First-principles data

- HfTiO4 (I41/amd): r2SCAN+U ΔEf -3.48 eV/atom [experimental value: HfTiO4 (orthorhombic alpha-PbO2 type, disordered, Pbcn): formation enthalpy -2034 kJ/mol, or -3.513 eV/atom (powder, 298 K, oxide-melt solution calorimetry with tabulated oxide enthalpies)]
- Ga3AlO6 (Pna21): DFT-r2SCAN ΔEf -2.37 eV/atom
- BaSeF (C2/m): DFT-r2SCAN ΔEf -2.83 eV/atom
- ZnAl2Ge (P4/mmm): DFT-r2SCAN ΔEf 0.19 eV/atom